First-principles data

1. NaGdGe2O6 (C2/c): r2SCAN meta-GGA volume per atom 13.9 Å^3/atom
2. Rb₂PdCrS₄ (Fddd, #70): r2SCAN+rVV10 volume per atom 25.7 Å^3/atom
3. Zr₃TiS₈ (R-3m, #166): r2SCAN+rVV10 volume per atom 22.6 Å^3/atom
4. Cs₆HCl₃F₂ (C2/m, #12): r2SCAN+rVV10 volume per atom 33.8 Å^3/atom
5. Sr₃Ga₂HfO₈ (P-3m1, #164): r2SCAN meta-GGA volume per atom 14.3 Å^3/atom
6. Sc₆Ni₂Pt (Immm, #71): r2SCAN meta-GGA volume per atom 19.0 Å^3/atom
7. CrMnPd₄Ga₂ (P4/mmm, #123): r2SCAN meta-GGA volume per atom 14.6 Å^3/atom
8. P-AuBr: r2SCAN+rVV10 volume per atom 27.2 Å^3/atom; vs experiment: volume 28.02 Å³/atom (diffraction)
9. La₂PdAu₃Zn₄ (P-4m2, #115): r2SCAN meta-GGA volume per atom 20.4 Å^3/atom
10. Cu₅MnBr₁₂ (C2/m, #12): r2SCAN+U+rVV10 volume per atom 25.2 Å^3/atom
11. CaAgAu₂ (P4/mmm, #123): r2SCAN meta-GGA volume per atom 20.3 Å^3/atom
12. SiH₂Cl₆ (C2/c, #15): r2SCAN+rVV10 volume per atom 23.5 Å^3/atom